Computed values

PET-OMat-S+D3(BJ) (machine-learned potential) predicts that Ga6AlAs6Sb [#160] has an energy of formation of -0.26 eV per atom.

PBEsol gives Co4Ni [#71] ((100) biaxial strain, ε = +0.8%) a net moment of 1.41 μB per atom.

PBEsol predicts that YCoAl2 [#63] has an energy of formation of -0.55 eV per atom.

HSE06 gives MgCdZn4Se6 [#8] (at the lattice parameters of MgCdZn4S6) a mean distance to the nearest neighbour of 2.377 Å and a mean distance from the Se site to its 4 nearest neighbours of 2.402 Å.

MACE-MPA-0 (machine-learned potential) gives Co5NiSe8 [#216] (remark: without LO-TO splitting) a top optical phonon of 254 cm⁻¹.

r2SCAN gives AuCuIn2O2Se2 [P-4m2] a volume of 17.1 Å³ per atom.

r2SCAN predicts that V5MnCo4 [#123] (remark: doubtful) has a density of 7.569 g/cm³, a mean distance to the nearest neighbour of 2.491 Å, a lattice constant a of 2.884 Å, a lattice constant c of 14.38 Å and a mean distance from the Co site to its 8 nearest neighbours of 2.500 Å.

r2SCAN predicts that RuBi2O6 [C2/m] has a volume of 13.2 Å³ per atom.

PET-OMat-S+D3(BJ) (machine-learned potential) gives copper(II) metaarsenite (CuAs2O4) [#135] ((110) biaxial strain, ε = -1.5%) a volume of 14.8 Å³ per atom. Measurements on unstrained CuAs2O4 (P42/mbc) find a volume of 14.65 Å³/atom (diffraction).

SevenNet-0 (machine-learned potential) predicts that Ta15Co [#65] has a volume of 17.8 Å³ per atom.

r2SCAN gives Ti7Sn [#139] (remark: doubtful; without LO-TO splitting) a top optical phonon of 249 cm⁻¹.

r2SCAN gives Mo5Ru3Ni2 [#8] (2.5 GPa) a volume of 13.9 Å³ per atom.

HSE06 gives BaOsGeO6 [#149] (under +1.2% shear between [1-100] and [11-20]) a mean distance to the nearest neighbour of 1.990 Å, a shortest distance from Ba to its first shell of neighbours of 2.753 Å and a longest distance from Ba to its first shell of neighbours of 2.773 Å.

HSE06 gives Cs2PbTe2 [#72] ((001) biaxial strain, ε = -1.2%) a longest distance from Te to its first shell of neighbours of 3.147 Å and a strain normal to the (001) plane of 0.847 %.

r2SCAN gives strontium titanium trioxide (SrTiO3) [#99] a calculated band gap of 2.42 eV. When SrTiO3 (perovskite) is measured, the band gap is 3.2 eV (indirect, approximate).

HSE06+D3 gives CS14 [#166] ((0001) biaxial strain, ε = +3%) a calculated band gap of 3.62 eV.